Computed values

| compound | symmetry | system | functional | result | measured |
|---|---|---|---|---|---|
| Sc3Fe2RuSi3 | Amm2 | -3.6% biaxial strain in the (001) plane | PBEsol | unit cell dimension a 3.261 angstrom; b 11.03 angstrom; cell length c 6.917 angstrom; mass density 5.763 g cm⁻³; average distance from each atom to its closest neighbor 2.433 angstrom; smallest first-neighbour distance of scandium 2.594 angstrom | - |
| PF3 | Ama2 | - | HSE06+D3 | unit cell dimension a 8.020 angstrom; b 8.141 angstrom; cell length c 4.468 angstrom; mass density 2.003 g cm⁻³; average distance from each atom to its closest neighbor 1.576 angstrom; smallest first-neighbour distance of phosphorus 1.575 angstrom | - |
| GdAgSe2 | I4_1md | - | PBEsol | unit cell dimension a 5.627 angstrom; cell length c 12.18 angstrom; mass density 7.286 g cm⁻³; average distance from each atom to its closest neighbor 2.773 angstrom; smallest first-neighbour distance of silver 2.728 angstrom; longest Ag bond length in the first coordination shell 2.890 angstrom | GdAgSe2 (tetragonal, AgYbS2 type, I41md): density 7.03 g/cm³ (X-ray) |
| chalcopyrite cadmium germanium arsenide | - | pressure: 1 GPa | r2SCAN | unit cell dimension a 5.956 angstrom; cell length c 11.24 angstrom; mass density 5.580 g cm⁻³; average distance from each atom to its closest neighbor 2.485 angstrom; smallest first-neighbour distance of germanium 2.435 angstrom; longest Ge bond length in the first coordination shell 2.435 angstrom | CdGeAs2 (chalcopyrite, I-42d) at ambient pressure: a = 5.943, c = 11.217 Å (298 K), density 5.6 g/cm³ (298 K, crystalline) |
| C7H9NO2S | P1 | pressure: 2 GPa | HSE06+D3 | unit cell dimension a 4.841 angstrom; b 8.000 angstrom; cell length c 9.487 angstrom; mass density 1.649 g cm⁻³; average distance from each atom to its closest neighbor 1.155 angstrom; smallest first-neighbour distance of oxygen 1.425 angstrom | C7H9NO2S (P1): a = 5.156, b = 8.325, c = 9.858 Å (single crystal, 295 K, single-crystal X-ray diffraction, on the paper's own axes) |
| SnTeS4 | P2/m | - | r²SCAN+D3(BJ) | unit cell dimension a 5.933 angstrom; b 3.720 angstrom; cell length c 6.472 angstrom; mass density 4.355 g cm⁻³; average distance from each atom to its closest neighbor 2.595 angstrom; conventional unit-cell parameter β 90.04 ° | - |
| YLuN2 | P-3m1 | -1.2% (0001) biaxial strain | HSE06 | unit cell dimension a 3.370 angstrom; cell length c 16.80 angstrom; mass density 8.800 g cm⁻³; average distance from each atom to its closest neighbor 2.395 angstrom; smallest first-neighbour distance of yttrium 2.410 angstrom; longest Y bond length in the first coordination shell 2.411 angstrom | - |
| Ti2CoAu | P4/mmm | - | r2SCAN | unit cell dimension a 2.970 angstrom; cell length c 6.868 angstrom; mass density 9.634 g cm⁻³; average distance from each atom to its closest neighbor 2.651 angstrom | - |